Computed values

vdW-DF3-opt2 gives Ca4AuCu [I422, #97] a N(E) within ~0.2 eV of EF of 0.737 states/eV per atom.

LAK gives KIrSe2 [R3m, #160] a computed bandgap of 1.39 eV.

PBEsol+DMFT gives YMn2Si2 [Fmmm] a highest long-lived on-site d-electron moment in the paramagnetic (PM) phase of 2.107 μB and a maximum instantaneous local moment of a d shell of 2.716 μB.

HSEsol predicts that Y2ScMg [P4mm, #99] has a computed bandgap of 0.00 eV.

PET-MAD-S 1.6 (machine-learned potential) predicts that ZnC4H4Se4 [C2, #5] has an atomic volume of 18.8 A^3/atom.

GGA-PBEsol gives CsO2F2 [C2/m, #12] (on the lattice of RbO2F2) a minimum optical phonon frequency ω_min at the Γ point (imaginary modes negative) of -78.71 cm-1.

HSE predicts that Mg3HfZr2Ni6 [Immm] has a N(E) within ~0.4 eV of EF of 0.546 states/eV per atom.

GGA-PBEsol gives MgZr3Pt2AgAl2 [Amm2, #38] an E_form of -0.69 eV/atom.

r²SCAN+rVV10 predicts that NiPS [P3m1, #156] has an E_form of -0.23 eV/atom.

rVV10 gives TiNBr [R-3m, #166] (-2% uniaxial strain along [11-20]) (remark: without LO-TO splitting) a highest phonon wavenumber at q = 0 (without LO–TO splitting) of 583 cm-1.

LDA predicts that HgZn3SeTe3 [Pmm2] (remark: doubtful) has an orientationally averaged effective hole mass (harmonic average) of 0.430 m0.

HISS predicts that TiGe [P213] has an atomic volume of 15.9 A^3/atom.

PET-OMat-S (machine-learned potential) predicts that Cr3N [P-6m2, #187] (on the lattice of Co3N) (remark: without LO-TO splitting) has a highest phonon wavenumber at q = 0 (without LO–TO splitting) of 578 cm-1.

r²SCAN predicts that LaHgHfP3 [P21/m, #11] (on the lattice of LaHgHfAs3) has a N(E) within ~0.4 eV of EF of 0.157 states/eV per atom.

GGA-PBEsol predicts that delafossite CuAlO2 [R-3m, #166] has an atomic volume of 9.9 A^3/atom. Measurements on it find a volume of 10.04 Å³/atom (diffraction).

LAK predicts that ordered Ge0.5Si0.5O2 [I41md, #109] (-2% uniaxial strain along [110]) has a computed lowest direct band-gap energy E_dir of 4.500 eV.

GGA-PBEsol gives TlGaF6 [R-3, #148] a minimum optical phonon frequency ω_min at the Γ point (imaginary modes negative) of 116.6 cm-1, an average electronic part of the relative permittivity of 2.761, a polarization-averaged long-wavelength refractive index of 1.662 and a double refraction (ne − no) of 0.026.

r²SCAN+SOC gives Na4BaP2 [R-3m] an orientationally averaged effective hole mass (harmonic average) of 0.872 m0.

LDA gives Ta3W2N5 [P-6m2, #187] (on the lattice of Ta3Nb2N5) a N(E) within ~0.2 eV of EF of 0.374 states/eV per atom.

rev-vdW-DF2 predicts that MgZn3S2Te2 [R3m] (on the lattice of CdZn3S2Te2) has a computed lowest direct band-gap energy E_dir of 0.328 eV.

PBEsol+DMFT gives NaTlFe2S4 [C2, #5] a highest long-lived on-site d-electron moment in the paramagnetic (PM) phase of 3.087 μB and a maximum instantaneous local moment of a d shell of 3.312 μB.

SevenNet-0 (machine-learned potential) predicts that Cd5Se4Te [R3m] (remark: without LO-TO splitting) has a highest phonon wavenumber at q = 0 (without LO–TO splitting) of 176 cm-1.

AK13 gives RbLiZnO2 [C2/m, #12] a conduction-band effective mass of 0.51 m0.

WC gives ordered Mg0.6Zn0.4O [R-3m, #166] (at 6 GPa) an atomic volume of 9.3 A^3/atom.